Calculated properties

HSE06+D3 predicts that AuITe [P2_1/c] has a V/N of 30.3 A^3/atom. Measurements on it find a volume of 32.36 Å³/atom (diffraction).

r²SCAN+U gives CeRe2O7 (cerium rhenium oxide) [Cmcm] a density of 8.14 g cm⁻³, an E_compound − E_competing phases of 165 meV atom⁻¹ and an electronic density of states at the Fermi level N(EF) of 0.28 per eV per atom.